Simulation summary

r2SCAN+SOC run on orthorhombic AuCa2Pt (Amm2, No. 38) finished: density of states within about 0.4 eV of the Fermi level = 0.382 states/eV per atom
GFN1-xTB (tight binding) run on orthorhombic Mo2NbSe8W (Imm2, No. 44) (remark: doubtful: it relaxed to a cell whose proportions differ from the given one's by over 8%) finished: density of states within about 0.4 eV of the Fermi level = 0.358 states/eV per atom
DFT (LDA) run on orthorhombic CuK2N6O12Pb (Fmmm, No. 69), neutral interstitial Cu (Cu_i), supercell of 44 atoms finished: density of states within about 0.4 eV of the Fermi level = 0.165 states/eV per atom, net spin moment of the cell = 0.000 μB, largest spin moment on one atom = 0.000 μB
hybrid DFT (HSE06) run on trigonal CMoNZr (P3, No. 143) finished: density of states within about 0.4 eV of the Fermi level = 0.348 states/eV per atom
TM run on Nb2VS6 (P-31m) finished: density of states within about 0.4 eV of the Fermi level = 0.510 states/eV per atom, spin polarisation near the Fermi level = 17.40 %, largest spin moment on one atom = 1.337 μB
MS-PBEl run on rhombohedral CrHf2Mn3 (R-3m, No. 166), neutral Mn vacancy (VMn), supercell of 24 atoms (remark: doubtful) finished: density of states within about 0.4 eV of the Fermi level = 0.855 states/eV per atom, spin polarisation near the Fermi level = -7.09 %, net spin moment of the cell = 9.412 μB, largest spin moment on one atom = 1.933 μB
DFT-PBEsol run on orthorhombic BaSeTe (Imm2, No. 44), neutral Ba vacancy (VBa) (next to 3 Se and 4 Te), supercell of 36 atoms (remark: doubtful: it relaxed to a cell whose proportions differ from the given one's by over 8%) finished: density of states within about 0.4 eV of the Fermi level = 0.222 states/eV per atom
DFT (LDA) run on orthorhombic SZr3 (Cmcm, No. 63), Br atom occupying a S lattice site (BrS), 1/6 substitution finished: density of states within about 0.4 eV of the Fermi level = 0.754 states/eV per atom
DFT-PBEsol run on tetragonal Fe3Ni3PdPt (P4mm, No. 99), neutral antisite Ni on the Pt sublattice (NiPt), supercell of 32 atoms finished: density of states within about 0.4 eV of the Fermi level = 1.009 states/eV per atom, spin polarisation near the Fermi level = -47.43 %, net spin moment of the cell = 44.13 μB, largest spin moment on one atom = 2.937 μB
DFT (LDA) run on tetragonal Al8Fe4Sc (I4/mmm, No. 139) finished: density of states within about 0.4 eV of the Fermi level = 0.618 states/eV per atom, spin polarisation near the Fermi level = -21.27 %, largest spin moment on one atom = 1.263 μB [expt.: ordered moment 1.23 μB (single crystal, for Fe, 8 K, single-crystal neutron diffraction)]
DFT-PBEsol run on monoclinic B2CaNi7Sr2 (C2/m, No. 12), Pt atom occupying a Ni lattice site (PtNi) (6-fold site), 1/21 substitution finished: density of states within about 0.4 eV of the Fermi level = 0.371 states/eV per atom
hybrid DFT (HSE06) run on A15 Nb3Sn, Mg atom occupying a Nb lattice site (MgNb), 1/24 substitution finished: density of states within about 0.4 eV of the Fermi level = 0.739 states/eV per atom
DFT-PBEsol run on Ir2Rh (Immm), Fe substituting for Rh, 1 in 9 finished: density of states within about 0.4 eV of the Fermi level = 1.003 states/eV per atom, spin polarisation near the Fermi level = 3.88 %, largest spin moment on one atom = 2.226 μB
DFT (r2SCAN) run on rhombohedral CHf3N4Zr2 (R3m, No. 160), neutral Hf vacancy (VHf) (site 2 of 3), supercell of 30 atoms finished: density of states within about 0.4 eV of the Fermi level = 0.229 states/eV per atom
DFT (r2SCAN) run on monoclinic NbSe2Te2W (Cm, No. 8), Bi atom occupying a Se lattice site (BiSe) (site 1 of 4), x_Bi = 6.25% finished: density of states within about 0.4 eV of the Fermi level = 0.525 states/eV per atom
hybrid DFT (HSE06) run on TlSe-type GaInSe2, Cd atom occupying a Ga lattice site (CdGa), 1/8 substitution finished: density of states within about 0.4 eV of the Fermi level = 0.193 states/eV per atom